{"formula": "Ti2KF7", "sg": "No. 38", "xc": "r²SCAN+U", "formation energy from the elements [eV atom⁻¹]": -3.53}
{"formula": "MnIrPtZn", "sg": "P4mm", "xc": "DFT (r2SCAN)", "V/N [A^3/atom]": 13.9}
{"formula": "RuCoY3Si3", "sg": "No. 36", "xc": "DFT (r2SCAN)", "site magnetic moment (max.) [Bohr magnetons]": 0.99, "μ_0M_s [T]": 0.00, "absolute spin polarisation at the Fermi level [%]": 0.0, "FM stabilisation energy against the most favourable competing order [meV per magnetic atom]": -14}
{"formula": "FeMnSiN3", "sg": "No. 5", "xc": "DFT (r2SCAN)", "V/N [A^3/atom]": 10.7}
{"formula": "CrLuB4", "sg": "No. 65", "xc": "DFT (r2SCAN)", "site magnetic moment (max.) [Bohr magnetons]": 1.55, "μ_0M_s [T]": 0.00, "absolute spin polarisation at the Fermi level [%]": 0.0, "FM stabilisation energy against the most favourable competing order [meV per magnetic atom]": -203}
{"formula": "LaB3C3 clathrate", "xc": "DFT (r2SCAN)", "density ρ [g/cm^3]": 5.81, "E_compound − E_competing phases [meV per atom]": 306, "E_coh [eV atom⁻¹]": 6.61}
{"formula": "InAlSb2", "sg": "P-4m2", "xc": "the RPA on formation and cohesion (on PBE's orbitals)", "formation energy in the random phase approximation [eV atom⁻¹]": -0.21, "cohesive energy in the random-phase approximation [eV atom⁻¹]": 2.99}
{"formula": "MoTiAs2", "sg": "No. 26", "xc": "DFT (r2SCAN)", "bulk modulus [GPa]": 143}
{"formula": "Ti3Bi2La2O12", "sg": "No. 44", "xc": "DFT (r2SCAN)", "magnetic moment per atom [μ_B/atom]": 0.00}
{"formula": "cubic CuZrF6", "sg": "Fm-3m", "xc": "DFT (r2SCAN)", "formation energy from the elements [eV atom⁻¹]": -3.16}
{"formula": "Zn3Cs2Se4", "sg": "No. 72", "xc": "DFT-PBE", "formation energy from the elements [eV atom⁻¹]": -0.93}
{"formula": "rock-salt PbTe", "sg": "Fm-3m", "xc": "r²SCAN+rVV10", "remark": "without LO-TO splitting", "highest-frequency Γ mode without LO–TO splitting [1/cm]": 35, "measured": "highest zone-centre phonon = 25.81 cm⁻¹ (rocksalt, single crystal, 100 K, inelastic neutron scattering)"}
{"formula": "L21 InZrNi2", "xc": "DFT-PBE", "density ρ [g/cm^3]": 8.50, "E_compound − E_competing phases [meV per atom]": -7, "E_coh [eV atom⁻¹]": 4.93, "DOS at the Fermi level [per eV per atom]": 0.86}
{"formula": "Zn2GeSe4", "sg": "No. 121", "xc": "hybrid DFT (HSE06)", "magnetic moment per atom [μ_B/atom]": 0.00}
{"formula": "Sr3Sc3B5O15", "sg": "No. 146", "xc": "DFT (r2SCAN)", "electronic dielectric permittivity ε_el (r2SCAN meta-GGA)": 3.30}
{"formula": "TlNO2", "sg": "Amm2", "xc": "G0W0 with spin-orbit coupling", "computed bandgap [eV]": 3.26}
{"formula": "NiCuK2Cl6", "sg": "No. 14", "xc": "r²SCAN+rVV10", "FM stabilisation energy against the most favourable competing order [meV per magnetic atom]": -89}
{"formula": "spinel Al2HgS4", "xc": "r²SCAN+rVV10", "formation energy from the elements [eV atom⁻¹]": -0.99}
{"formula": "NbCr2O6", "sg": "No. 136", "xc": "r²SCAN+U", "formation energy from the elements [eV atom⁻¹]": -2.51}
{"formula": "CdBiTlTe3", "sg": "No. 160", "xc": "r²SCAN+rVV10", "density ρ [g/cm^3]": 7.17, "E_compound − E_competing phases [meV per atom]": 29, "E_coh [eV atom⁻¹]": 2.66}
{"formula": "MoNa3Se3", "sg": "No. 148", "xc": "DFT (r2SCAN)", "magnetic moment per atom [μ_B/atom]": 0.00}
{"formula": "ThIr2Si2", "sg": "I4/mmm", "xc": "DFT-PBEsol", "computed bandgap [eV]": 0.00, "measured": "ThIr2Si2 (P4/nmm): band gap = 0 eV (a metal, no gap)"}
{"formula": "GdPt2", "sg": "Fd-3m", "xc": "DFT (r2SCAN)", "computed bandgap [eV]": 0.00}
{"formula": "NaTl4O2I", "sg": "P-1", "xc": "r²SCAN+rVV10", "V/N [A^3/atom]": 26.7}
{"formula": "magnesium monosulfide", "sg": "No. 136", "xc": "r²SCANh", "formation energy from the elements [eV atom⁻¹]": -1.66, "measured": "MgS (Fm-3m): formation enthalpy = -346 kJ/mol (298.15 K)"}
{"formula": "Cu5Rb2S6", "sg": "No. 115", "xc": "DFT (r2SCAN)", "density ρ [g/cm^3]": 4.23, "E_coh [eV atom⁻¹]": 3.52, "DOS at the Fermi level [per eV per atom]": 0.617}
{"formula": "BaLi2", "sg": "No. 191", "xc": "DFT (r2SCAN)", "magnetic moment per atom [μ_B/atom]": 0.00}
{"formula": "AlNaS2", "sg": "No. 33", "xc": "r²SCAN+rVV10", "magnetic moment per atom [μ_B/atom]": 0.00}
{"formula": "BiZrSc", "sg": "No. 139", "xc": "DFT-PBE", "shear modulus [GPa]": 28, "elastic modulus [GPa]": 74}
{"formula": "lithium cobalt arsenate", "sg": "No. 63", "xc": "r²SCAN+U", "magnetic moment per atom [μ_B/atom]": 0.00}
{"formula": "Ba2Se2O7", "sg": "No. 2", "xc": "DFT (r2SCAN)", "magnetic moment per atom [μ_B/atom]": 0.00}
{"formula": "Bi2Pb3Te6", "sg": "No. 166", "xc": "rev-vdW-DF2", "density ρ [g/cm^3]": 7.90, "E_compound − E_competing phases [meV per atom]": 0}